Calculated properties

(01-18) rhombohedral MgRh4Sc3 surface (space group R-3m) / r²SCAN / surface energy: 1.85 J/m²
(401) monoclinic MoTa6 surface (space group C2/m) / r²SCAN / work function: 4.80 eV
Fe2Co3Al (space group P-3m1) / r²SCAN / shear modulus: 122 GPa / Young's modulus: 307 GPa
trigonal AsCsO6Te (space group P312) / r²SCAN / lattice thermal conductivity along a at 300 K by the Boltzmann equation in r2SCAN: 8.64 W/(m K) / lattice thermal conductivity along b at 300 K by the Boltzmann equation in r2SCAN: 8.64 W/(m K) / lattice thermal conductivity along c at 300 K by the Boltzmann equation in r2SCAN: 1.22 W/(m K) / free path beyond which half of the heat is carried at 300 K by the Boltzmann equation in r2SCAN: 19.4 nm / mean lattice thermal conductivity with one isotope of each element at 300 K by the Boltzmann equation in r2SCAN: 6.24 W/(m K) / share of the heat-carrying phonons' scattering that is by four-phonon collisions at 300 K by the Boltzmann equation in r2SCAN: 9.1 %
Zr2Ge3Si (space group Pmma) / phonons alone in r2SCAN, at 300 K / mean free path of electrons at 300 K in r2SCAN, with any correction for spin-orbit coupling: 12.4 nm / phonon-limited resistivity at 300 K in r2SCAN, with any correction for spin-orbit coupling: 21.78 μΩ cm
AlB2-type B2Nb (space group P6/mmm), spin-orbit: if heavy / r²SCAN / phonon-limited resistivity at 300 K along the best direction in r2SCAN, with any correction for spin-orbit coupling: 9.86 μΩ cm / ratio of the highest to the lowest resistivity by direction in r2SCAN, with any correction for spin-orbit coupling: 1.01 / phonon-limited resistivity at 77 K by Ziman's formula in r2SCAN, with any correction for spin-orbit coupling: 0.95 μΩ cm / rise of the phonon-limited resistivity with temperature at 300 K: 0.437 % per K / Drude lifetime of the electrons at 300 K in r2SCAN, with any correction for spin-orbit coupling: 6.6 fs / plasma energy in r2SCAN, with any correction for spin-orbit coupling: 8.66 eV
NaBiO3 (space group Pnma) / HSE / theoretical band gap: 1.48 eV [experimental value: NaBiO3 (R-3): band gap 2.53 eV]
Rb2VO3 (space group Cmcm) / r2SCAN+U / free path beyond which half of the heat is carried at 300 K by the Boltzmann equation in r2SCAN+U: 4.2 nm / share of the heat-carrying phonons' scattering that is by four-phonon collisions at 300 K by the Boltzmann equation in r2SCAN+U: 15.5 %
monoclinic O6ThTi2 (space group C2/m) / HSE (remark: without LO-TO splitting) / highest zone-center phonon frequency: 777 cm⁻¹ [experimental value: highest zone-centre phonon 765 cm⁻¹ (brannerite (monoclinic), ceramic, Raman spectroscopy)]
monoclinic Cs2RbTe3 (space group C2/m) / HSEsol / net magnetic moment: 0.00 μB per atom
orthorhombic PdSSe (space group P212121), temperature: 300 / HSE06+D3 / lattice thermal conductivity along c at 300 K by the Boltzmann equation in HSE06: 3.91 W/(m K)
Ti3Pt2Zn (space group P-3m1), (11-20) surface / r²SCAN / work function: 4.18 eV
LiNbO2 (space group P63/mmc) / r2SCAN+rVV10 / volume: 9.4 Å³ per atom [experimental value: volume 9.66 Å³/atom (diffraction)]
orthorhombic Cl2Ga (space group Pnna) / r2SCANh / net magnetic moment: 0.00 μB per atom
monoclinic S3Zr (space group P21/m) / rev-vdW-DF2 / volume: 20.8 Å³ per atom
tetragonal BaHfN2 (space group P4/nmm) / Boltzmann equation in the hybrid HSE06 / share of the lattice thermal conductivity that is tunnelling between modes at 300 K by the Boltzmann equation in HSE06: 3.10 % / ratio of the best direction's lattice thermal conductivity to the worst's at 300 K by the Boltzmann equation in HSE06: 1.87 / lattice thermal conductivity in its worst direction at 300 K by the Boltzmann equation in HSE06: 3.83 W/(m K) / mean width of the phonons, as a share of their frequency, at 300 K by the Boltzmann equation in HSE06: 1.75 % / mean lattice thermal conductivity in HSE06 at 300 K: 6 W/(m K)